Simulation summary

Formula; Space group; Case; Functional; Result; measured
Li3Fe5S8; I-4; -; r2SCAN+rVV10; V/N 19.1 Å³/atom; -
B1 ScN; -; start: r²SCAN; GW (G₀W₀@r2SCAN); calculated electronic band gap 1.09 eV; band gap = 1.2 eV (rock salt, ARPES)